1. β-Li3PO4 [Pmn21]: r2SCAN, of the electrons alone, at long wavelengths optical refractive index 1.563, birefringence Δn 0.013 [experiment: refractive index 1.553 (at 589 nm, least principal value, optical mineralogy)]